Calculated properties

Within HSE12s, FeB [Cmcm] (+6.75% shear, axes [100] and [001]) (remark: doubtful; without LO-TO splitting) is found to have a highest-frequency Γ mode without LO–TO splitting of 969 cm^-1. alpha-Ta2C was studied in PBEsol, where its volume per atom equals 13.6 Å^3/atom. In the lab, it shows a volume of 13.77 Å³/atom (293 K, diffraction). Pd3VTi4 [P4/mmm] was studied in HSE06, where its volume per atom equals 15.3 Å^3/atom. Within PBEsol, Ag3Rb2FrSb2 [R-3m] is found to have a heat of formation of -0.30 eV/atom. Within RPA@r²SCAN, PdNiTi4 [Cmmm] is found to have a heat of formation of -0.37 eV/atom. LuZrTi4Co6 [I4/mmm] was studied in LDA, where its density of states N(E) averaged over approximately E_F ± 0.4 eV equals 1.198 states/eV per atom and its maximum atom-resolved spin moment equals 0.000 μB. SnSi3 [P-6m2] (under uniaxial strain of +0.5% in the [0001] direction) was studied in PBEsol (remark: without LO-TO splitting), where its highest-frequency Γ mode without LO–TO splitting equals 458 cm^-1. Within BLYP, Ga5Zr3 [Pmmm] is found to have a volume per atom of 19.4 Å^3/atom.